Computed values

[PBE0] ilmenite-type MnSnO3 (R-3, rhombohedral): largest local magnetic moment (spin contribution) = 4.568 μB
[GW (G0W0 from LDA)] LiF (lithium fluoride) (Fm-3m, cubic), [001] axis strained uniaxially by -0.8%: calculated smallest direct gap = 14.10 eV; vs measured: unstrained LiF (Fm-3m): band gap = 14.2 eV
[DFT-PBEsol] Ti3HfCN3 (R3m, rhombohedral), +3% (0001) biaxial strain: density of states within about 0.2 eV of the Fermi energy = 0.360 states/eV per atom, energy relative to the unstrained structure = 28.88 meV atom⁻¹, mean biaxial stress (tension positive) = 14.78 GPa
[DFT-PBE] NiAg2Al3 intermetallic (P4/mmm, tetragonal), +0.75% (001) biaxial strain: a = 2.976 Å, c = 10.23 Å, D_calc = 6.514 g/cm3, mean distance to the closest neighbouring atom = 2.661 Å, smallest first-neighbour distance of aluminum = 2.511 Å, first-shell Al bond distance (max.) = 2.976 Å
[optB88-vdW] LaOH (Fddd), at 9 GPa: hole eff. mass (directional harmonic avg.) = 1.076 mₑ
[DFT-PBEsol] HfSnSi2O8 (I-4m2, tetragonal): electron band mass = 0.42 mₑ
[DFT-PBEsol] Heusler MnNi2Sb: density of states within about 0.4 eV of the Fermi energy = 0.545 states/eV per atom, spin polarization near the Fermi level = -10.25 %, largest local magnetic moment (spin contribution) = 3.374 μB
[DFT-PBEsol] CuAu-type NaBi, pressure: 1 GPa: relative change in volume ΔV/V0 = -2.932 %
[LAK] InGa2AlSb4 (R3m), +2% biaxial strain in the (11-20) plane: energy relative to the unstrained structure = 7.653 meV atom⁻¹, mean biaxial stress (tension positive) = 1.899 GPa
[r²SCAN+D4] CaF2 (calcium fluoride) (Pnnm, orthorhombic): calculated smallest direct gap = 7.623 eV; vs measured: CaF2 (Fm-3m): smallest direct gap = 12.1 eV (far-UV reflectance)
[DFT-PBE] MoPt2-type VNi2: density of states within about 0.2 eV of the Fermi energy = 0.847 states/eV per atom, average Fermi velocity = 3.519 10⁵ m/s
[SevenNet-0+D3(BJ) (machine-learned potential)] ScGaO3 (scandium gallium oxide) (C2/m, monoclinic) (remark: without LO-TO splitting): highest-frequency Γ mode without LO–TO splitting = 704 cm-1
[DFT-r2SCAN] BaSrTi2O6 (I4mm), -1.2% biaxial strain in the (001) plane: electron band mass = 0.64 mₑ
[HSE06@PBE] KGaCl2Br2 (C2/m, monoclinic), same cell size and shape as TlGaCl2Br2: calculated smallest direct gap = 2.755 eV
[DFT-PBEsol] GeSe, two-dimensional (2D) nanosheet, in-plane strain: +1.5%, biaxial: calculated energy band gap = 1.22 eV
[PET-OMat-S (machine-learned potential)] FeTeSe (Pmn2_1, orthorhombic), +1% (001) biaxial strain: mean atomic volume = 19.2 Å3/atom
[DFT-r2SCAN] KAlRu2O6 (Imm2), +1% biaxial strain in the (001) plane: mean atomic volume = 10.9 Å3/atom
[PBE0] Al3PSb2 (Imm2): calculated smallest direct gap = 2.259 eV
[r²SCAN+rVV10] Ge2BiGaTe5 (P3m1), +3% uniaxial strain along [1-100], other dimensions held (remark: doubtful: the cells may differ in a second way, such as a distortion that only some of them made, so their differences needn't come from the stated change): mean distance to the closest neighbouring atom = 2.853 Å, smallest first-neighbour distance of gallium = 2.734 Å, first-shell Ga bond distance (max.) = 3.479 Å
[DFT-PBE] SrAl2HfO6 (strontium aluminum hafnium oxide) (P4/mmm, tetragonal): Debye temperature derived from elastic moduli = 669.2 K
[DFT-PBE] 4H-SiC, -3% (0001) biaxial strain: mean atomic volume = 9.9 Å3/atom; vs measured: unstrained SiC (R3m): volume = 10.33 Å³/atom (diffraction)
[optB88-vdW] MgHf11Si8 (magnesium hafnium silicide) (P4/m, tetragonal) (remark: doubtful: it includes the strain energy of another functional's geometry): ΔHf = -0.73 eV per atom
[PET-OMAD-S (machine-learned potential)] Al6P2As3Sb (Cm, monoclinic): frequency of the lowest Γ-point optical mode (negative values denote imaginary frequencies) = 57.53 cm-1
[DFT-PBEsol] BaSrZr2O6 (barium strontium zirconium oxide) (Amm2, orthorhombic), [001] axis strained uniaxially by +1.2%: first-shell Zr bond distance (max.) = 2.128 Å, average transverse strain = -0.312 %
[DFT-PBE] Mg3Zn5Te8 (Pm): electron band mass = 0.13 mₑ
[DFT-PBEsol] Zn2GaAl3O8 (Cm), +3% uniaxial strain along [010]: electron band mass = 0.29 mₑ
[DFT-PBE] TiWCoAl intermetallic (Pmmm, orthorhombic): D_calc = 9.291 g/cm3, mean distance to the closest neighbouring atom = 2.623 Å, a = 3.273 Å, lattice parameter b = 4.100 Å, c = 4.230 Å, average distance from the W site to its 14 nearest neighbors = 2.823 Å
[PET-OMat-S (machine-learned potential)] L12 Pt3Ni (Pm-3m, cubic) (remark: not the ground state): frequency of the lowest Γ-point optical mode (negative values denote imaginary frequencies) = 110.4 cm-1
[DFT-PBEsol] Mg3ZnO4 (magnesium zinc oxide) (Pm-3m, cubic), pressure: 15 GPa: calculated smallest direct gap = 4.052 eV
[SevenNet-0 (machine-learned potential)] BaSrBi intermetallic (I4/mmm, tetragonal), -2% (001) biaxial strain: mean atomic volume = 42.0 Å3/atom
[PBE+D3(BJ)] KF (Fm-3m), +1% uniaxial strain along [111]: mean atomic volume = 19.2 Å3/atom; vs measured: unstrained KF (Fm-3m): volume = 19.11 Å³/atom (diffraction)
[DFT-r2SCAN] TaNbRu2 intermetallic (P4mm, tetragonal): calculated energy band gap = 0.00 eV